DFT results

V<sub>4</sub>GeSiC<sub>2</sub> [P-6m2] / r²SCAN / V/N 11.5 Å^3/atom
TlCrCl3 [C2/c] / PBE / V/N 27.8 Å^3/atom
K<sub>3</sub>Mg<sub>2</sub>Ti<sub>2</sub>F<sub>13</sub> [I4/mmm] / r²SCAN+U / V/N 12.7 Å^3/atom
Cs2TcMnAs2 [Pccm] / r²SCAN+rVV10 / V/N 27.6 Å^3/atom
Cs<sub>2</sub>GeF<sub>6</sub> (cesium hexafluorogermanate) [Fm-3m] / r²SCAN / V/N 20.2 Å^3/atom; vs measured: volume = 20.18 Å³/atom (diffraction)
SrGdBi [I4/mmm] / r²SCAN+rVV10 / V/N 34.5 Å^3/atom
Ca2IrSi2 [C2/c] / r²SCAN / V/N 20.2 Å^3/atom
Ba<sub>2</sub>BiAcO<sub>6</sub> [F-43m] / r²SCAN / V/N 18.2 Å^3/atom